We ran r²SCAN on Ti6CoAg (space group I4/mmm) and found that its elastic constant C33 is 146.1 GPa, its elastic constant C44 is 76.78 GPa, its Poisson's ratio (Hill average) is 0.329, its longitudinal speed of sound in a polycrystal is 5.806 km/s, its transverse speed of sound in a polycrystal is 2.931 km/s and its elastic Debye temperature is 388.6 K. When Ag4NpO5 (space group I4/m) is calculated with GGA-PBEsol, the elastic constant C33 is 243.0 GPa, the elastic constant C44 is 25.89 GPa, the Poisson's ratio (Hill average) is 0.374, the longitudinal speed of sound in a polycrystal is 3.776 km/s, the transverse speed of sound in a polycrystal is 1.694 km/s and the elastic Debye temperature is 235.4 K. When Mg5RhCu (space group P4/mmm) is calculated with GGA-PBEsol, the elastic constant C33 is 77.35 GPa, the elastic constant C44 is 35.15 GPa, the Poisson's ratio (Hill average) is 0.305, the longitudinal speed of sound in a polycrystal is 5.123 km/s, the transverse speed of sound in a polycrystal is 2.713 km/s and the elastic Debye temperature is 339.9 K. We ran GGA-PBEsol on HgMg3S3Te (space group R3m) and found that its elastic constant C33 is 79.34 GPa, its elastic constant C44 is 11.54 GPa, its Poisson's ratio (Hill average) is 0.370, its longitudinal speed of sound in a polycrystal is 4.150 km/s, its transverse speed of sound in a polycrystal is 1.884 km/s and its elastic Debye temperature is 215.1 K. We ran BEEF-vdW on RuIn3 (space group P4_2/mnm) and found that its elastic constant C33 is 98.59 GPa, its elastic constant C44 is 56.64 GPa, its Poisson's ratio (Hill average) is 0.251, its longitudinal speed of sound in a polycrystal is 4.170 km/s, its transverse speed of sound in a polycrystal is 2.404 km/s and its elastic Debye temperature is 277.1 K. In the lab, it shows a Debye temperature of 258 K (single crystal, calorimetric, specific heat). When COSe (space group R3m) is calculated with PBEsol+D3(BJ), the elastic constant C33 is 57.96 GPa, the elastic constant C44 is 4.11 GPa and the Poisson's ratio (Hill average) is 0.250. We ran GGA-PBEsol on Nb2TaAu2 (space group I4/mmm) (at the lattice parameters of Nb2VAu2) and found that its elastic constant C33 is 340.0 GPa, its elastic constant C44 is 98.39 GPa, its Poisson's ratio (Hill average) is 0.353, its longitudinal speed of sound in a polycrystal is 4.845 km/s, its transverse speed of sound in a polycrystal is 2.308 km/s and its elastic Debye temperature is 304.3 K. We ran GGA-PBEsol on Ru5Au (space group P4/mmm) and found that its elastic constant C33 is 412.9 GPa, its elastic constant C44 is 163.9 GPa, its Poisson's ratio (Hill average) is 0.283, its longitudinal speed of sound in a polycrystal is 5.942 km/s, its transverse speed of sound in a polycrystal is 3.271 km/s and its elastic Debye temperature is 450.6 K. When BaAlTe2F (space group P4/mmm) (at the lattice parameters of BaScTe2F) is calculated with GGA-PBEsol, the elastic constant C33 is 62.43 GPa, the elastic constant C44 is 27.88 GPa, the Poisson's ratio (Hill average) is 0.223, the longitudinal speed of sound in a polycrystal is 3.658 km/s, the transverse speed of sound in a polycrystal is 2.183 km/s and the elastic Debye temperature is 238.6 K. We ran GGA-PBEsol on Nb4W2RhCu (space group R-3m) and found that its elastic constant C33 is 355.0 GPa, its elastic constant C44 is 60.97 GPa, its Poisson's ratio (Hill average) is 0.358, its longitudinal speed of sound in a polycrystal is 5.220 km/s, its transverse speed of sound in a polycrystal is 2.454 km/s and its elastic Debye temperature is 326.8 K. We ran r²SCAN on Au2AlGaO4 (space group R-3m) (at the lattice parameters of Ag2AlGaO4) and found that its elastic constant C33 is 489.7 GPa, its elastic constant C44 is 31.04 GPa, its Poisson's ratio (Hill average) is 0.339, its longitudinal speed of sound in a polycrystal is 5.329 km/s, its transverse speed of sound in a polycrystal is 2.631 km/s and its elastic Debye temperature is 389.7 K. We ran r²SCAN on Ca4SbS2Cl (space group I4/mmm) (at the lattice parameters of Ca4AsS2Cl) and found that its elastic constant C33 is 119.1 GPa, its elastic constant C44 is 25.48 GPa, its Poisson's ratio (Hill average) is 0.250, its longitudinal speed of sound in a polycrystal is 5.828 km/s, its transverse speed of sound in a polycrystal is 3.364 km/s and its elastic Debye temperature is 383.1 K.